{"formula": "MnGa2S4", "sg": "I-4", "case": "spins alternating (110) planes", "xc": "GGA-PBEsol", "volume per atom [Å3/atom]": 21.2, "experiment": "MnGa2S4 (C2/c): volume = 20.77 Å³/atom (diffraction)"}
{"formula": "HfSnO4", "sg": "Cmmm", "xc": "PET-OMat-S (machine-learned potential)", "volume per atom [Å3/atom]": 12.7}
{"formula": "KBiO2", "sg": "R-3m, #166", "xc": "GGA-PBE", "volume per atom [Å3/atom]": 17.9, "experiment": "KBiO2 (C2/c): volume = 18.92 Å³/atom (diffraction)"}
{"formula": "2H-CuAlO2", "case": "-1.2% biaxial strain in the (0001) plane", "xc": "PET-MAD-S 1.6 (machine-learned potential)", "volume per atom [Å3/atom]": 9.7, "experiment": "unstrained CuAlO2 (P63/mmc): volume = 9.99 Å³/atom (diffraction)"}
{"formula": "ordered In0.25Ga0.5Al0.25P", "sg": "Pm, #6", "case": "+2% uniaxial strain along [001]", "xc": "MACE-MPA-0 (machine-learned potential)", "volume per atom [Å3/atom]": 22.5}
{"formula": "ordered HgSe0.75Te0.25", "sg": "P3m1, #156", "xc": "Stillinger-Weber (force field)", "volume per atom [Å3/atom]": 29.5}
{"formula": "Li3Sb", "sg": "P4/mmm, #123", "xc": "AM05", "volume per atom [Å3/atom]": 18.0, "experiment": "Li3Sb (Fm-3m): volume = 17.64 Å³/atom (diffraction)"}
{"formula": "LiNb2O5", "sg": "Cmmm, #65", "case": "+0.75% uniaxial strain along [010]", "xc": "MACE-MPA-0 (machine-learned potential)", "volume per atom [Å3/atom]": 12.9}